First-principles data

K2CeSi3O9 (P63/m) by r2SCAN meta-GGA → average volume per atom 15.2 Å3/atom
Hf4BiSbAs2 (P-6m2) by r2SCAN meta-GGA → average volume per atom 22.0 Å3/atom
CsSrLaBr6 (P-31c) by r2SCAN+rVV10 → average volume per atom 43.1 Å3/atom
RbKGeSeS2 (C2/m) by r2SCAN+rVV10 → average volume per atom 29.6 Å3/atom
Sc6InSn (P4/mmm) by r2SCAN meta-GGA → average volume per atom 23.1 Å3/atom
Ti6RuZn5 (Cmmm) by r2SCAN meta-GGA → average volume per atom 15.1 Å3/atom
Ca2CoTe4O10Cl2 (P-1) by r2SCAN+U → average volume per atom 16.7 Å3/atom
Sr2AuZnSn2 (P-6m2) by r2SCAN meta-GGA → average volume per atom 28.8 Å3/atom
Fe2Co4Ge2C (I4/mmm) by r2SCAN meta-GGA → average volume per atom 11.1 Å3/atom
Ca3Cu2V3O12 (Fddd) by r2SCAN+U → average volume per atom 11.9 Å3/atom
Fr3Cu2Cl6 (I4/mmm) by r2SCAN+rVV10 → average volume per atom 30.2 Å3/atom
Mg2Au8Sb (C2/m) by r2SCAN meta-GGA → average volume per atom 18.2 Å3/atom
Mg3RhIr2Sn3 (P-62m) by r2SCAN meta-GGA → average volume per atom 17.9 Å3/atom
C2H12N6O6S2Zn (Fdd2) by r2SCAN+rVV10 → average volume per atom 10.4 Å3/atom; vs measured: volume = 10.60 Å³/atom (293 K, diffraction)
Cs2PaOI5 (I4mm) by r2SCAN+rVV10 → average volume per atom 44.0 Å3/atom
InSb3F18 (P-3c1) by r2SCAN+rVV10 → average volume per atom 13.3 Å3/atom; vs measured: volume = 14.25 Å³/atom (200 K, diffraction)